Formula  Space group  Case  Functional  Calculated bandgap [eV]  experimental value
monoclinic CoSb2(001) surface  P21/c  5.8 Å thick layer  LDA  0.00  bulk CoSb2 (P21/c): band gap 0.17 eV (thermal gap)
In2CO(11-20) surface  P-6m2  5.8 Å thick layer  PBEsol  0.00  -
BaCd2Sb2  -  (10-11) film, about 7 Å thick (on the ordered crystal's own axes), with Eu for the outermost Ba  PBEsol  0.00  -
MgTa2O6  Pmn21  (010) surface, 11.0 Å film  HSE06@PBE  5.45  MgTa2O6 (P42/mnm): optical gap 4.28 eV (at an unstated temperature, from the absorption edge in transmission, on a single crystal)
MgPbF4  P4/mmm  -  PBE  3.76  -
ordered K0.4Na0.6Cl  I4/mmm  -  r²SCAN0+D4  7.45  -
ZrPtSi(010) surface  Pnma  7.8 Å thick layer  HSE06  0.00  -
Ge2Si(100) surface  C2/m  H-capped slab of thickness 18.0 Å  HSE06@PBE  1.29  -
columbite-type SnO2(001) surface  -  10.5 Å thick layer  HSE06@PBE  2.09  SnO2 (Pbcn): band gap 3.74 eV (film, optical transmission)
GaP(110) surface  -  3.8 Å thick layer  r2SCAN  2.15  bulk GaP (F-43m): band gap 2.35 eV
YAlO3(11-20) surface  R-3c  5.3 Å thick layer  LDA  3.96  -
ordered AlP0.6As0.4(100) surface  Imm2  3.9 Å thick layer  PBEsol  2.09  -
TiNbSi4(010) surface  Amm2  3.5 Å thick layer  PBEsol  0.00  -
monoclinic In2Ge2O7  -  -  PBEsol  1.99  band gap 4.43 eV
ScGa(110) surface  Pm-3m  9.5 Å thick layer  LDA  0.00  -
BAlNP  R3m  -  HSE06@PBE  1.55  -
KH(110) surface  Fm-3m  7.9 Å thick layer  HSE06  3.23  -
Mg5ZnO6  -  (100)-oriented slab, ≈13 Å thick, Mg → Cd substitution at the outermost Mg sites  PBEsol  0.47  -
InGa2AlAs3N  Cm  -  LDA  0.00  -
NaCl(110) surface  -  12.1 Å thick layer  HSE06@PBE  5.59  bulk NaCl (Fm-3m): band gap 8.75 eV (at an uncertain temperature)
TiSi3O8  P-4  -  LDA  4.47  -
IrPd2NiGe2(010) surface  P21/m  5.7 Å thick layer  rVV10  0.00  -
ordered Sn0.2Si0.8C  I-4m2  -  HSE06@PBE  1.96  -
ordered Sr0.25Ca0.75O(010) surface  C2/m  3.4 Å thick layer  HSE06@PBE  3.58  -
ordered ZrSi0.5Ge0.5(100) surface  Pmn21  5.7 Å thick layer  r²SCAN+D3(BJ)  0.00  -
HfSiO4  Cmmm  -  HSE06@PBE  3.77  HfSiO4 (amorphous): band gap 6.0 eV
InGa2Al3P6  Cm  -  PBEsol  1.44  -
Ga2SeS  P-3m1  -  PBE+D3  1.19  -
Bi5SbSe9  -  2D sheet  HSE06  1.19  -
antifluorite Mg2Ge(111) surface  Fm-3m  14.7 Å thick layer  HSE06+D3(BJ)  0.85  bulk Mg2Ge (antifluorite, Fm-3m): band gap 0.54 eV (298 K, indirect)
InBi(100) surface  P4/nmm  7.3 Å thick layer  WC  0.00  -
MgSiO3(100) surface  C2/m  10.3 Å thick layer  PBE  3.20  bulk MgSiO3 (enstatite, Pbca): band gap 8.8 eV (300 K, normal-incidence specular reflectance)